DFT results

## VRu₃ (Pm-3m)
PET-OMat-S (machine-learned potential) results
bulk elastic modulus: 259 GPa

## Hf₂PdSi₂ (C2/m)
PET-OMat-S (machine-learned potential) results
bulk elastic modulus: 160 GPa

## Ti₄VAl₃ (I4/mmm)
DFT (PBEsol) results
bulk elastic modulus: 129 GPa

## Sr₃ZnSb₂O₉ (P-3m1)
PET-OMat-S (machine-learned potential) results
bulk elastic modulus: 131 GPa

## La₂PO₂ (I4/mmm)
PET-OMat-S (machine-learned potential) results
bulk elastic modulus: 64 GPa

## V₂CrRh₉ (P4/mmm), on the lattice of V2CrCo9
r2SCAN meta-GGA results
bulk elastic modulus: 800 GPa

## Mg₄STe₃ (R3m)
MACE-MPA-0 (machine-learned potential) results
bulk elastic modulus: 43 GPa

## MgHf₂N (C2/m)
PET-OMat-S (machine-learned potential) results
bulk elastic modulus: 108 GPa

## Ti₂CoCu (I4/mmm)
EAM (force field) results
bulk elastic modulus: 120 GPa

## Cs₂IrF₅ (P4/mmm)
DFT (PBEsol) results
bulk elastic modulus: 24 GPa

## C₆H₁₀Cl₄N₄Ni (P-1)
rVV10 results
bulk elastic modulus: 15 GPa

## Zr₂Rh₄NiPd (Cmmm)
PET-OMat-S (machine-learned potential) results
bulk elastic modulus: 196 GPa

## CaCo2Ga2 (I4/mmm)
r2SCAN meta-GGA results
bulk elastic modulus: 89 GPa

## Ga₂AlSbSe₃ (Cm)
PET-MAD-S 1.6 (machine-learned potential) results
bulk elastic modulus: 32 GPa

## TaPd₆Sb (P4/mmm)
DFT (PBEsol) results
bulk elastic modulus: 194 GPa

## MnCoF₆ (R-3)
r2SCAN meta-GGA results
remark: not the ground state
bulk elastic modulus: 34 GPa

## CsGeBiI₆ (P-31c)
MACE-MPA-0 (machine-learned potential) results
bulk elastic modulus: 9 GPa

## Ni2AuAgIn4 (P2/m)
PET-OMat-S (machine-learned potential) results
bulk elastic modulus: 70 GPa

## Hf4Ru3Zn (P4/mmm)
SevenNet-l3i5 (machine-learned potential) results
bulk elastic modulus: 165 GPa

## Na₂TiF₆ (disodium hexafluorotitanate) (P-31m), on the lattice of Na2ZrF6
PET-MAD-S 1.6 (machine-learned potential) results
bulk elastic modulus: 30 GPa

## Mn₂Ni₉Sb (P4/mmm)
SevenNet-0 (machine-learned potential) results
bulk elastic modulus: 169 GPa

## RuCo₃Al₄ (P4/mmm)
r2SCAN meta-GGA results
bulk elastic modulus: 202 GPa

## CdHg₇S₆Se₂ (P3m1)
MACE-MPA-0 (machine-learned potential) results
bulk elastic modulus: 46 GPa

## In₄GeBi₂Te (I-42m)
DFT (PBEsol) results
bulk elastic modulus: 38 GPa

## CdAl₂B₆ (P6/mmm)
PET-OMAD-S (machine-learned potential) results
bulk elastic modulus: 186 GPa

## Bi₂S₂Se (Immm)
DFT (PBEsol) results
bulk elastic modulus: 40 GPa

## C₅H₅Cl₃GaN (P2₁/c)
HSE06+D3(BJ) results
bulk elastic modulus: 10 GPa

## RbGeBi (P6₃mc)
SevenNet-0 (machine-learned potential) results
bulk elastic modulus: 16 GPa

## CoNi₂Al₈ (P-1), on the lattice of CoNi2Sn8
DFT (PBEsol) results
bulk elastic modulus: 17 GPa

## Ba₂CoCuN (P4/mmm), on the lattice of Ba2CoAuN
DFT (PBEsol) results
bulk elastic modulus: 58 GPa

## TaSi2 (Cmcm)
HSE06 hybrid DFT results
bulk elastic modulus: 172 GPa
experimental value: TaSi2 (P6422): bulk modulus 192.5 GPa (295 K, resonant ultrasound spectroscopy)

## Mg₃Pd₄Cd₂ (P-3m1), on the lattice of Mg3Pd4In2
MACE-MPA-0 (machine-learned potential) results
bulk elastic modulus: 79 GPa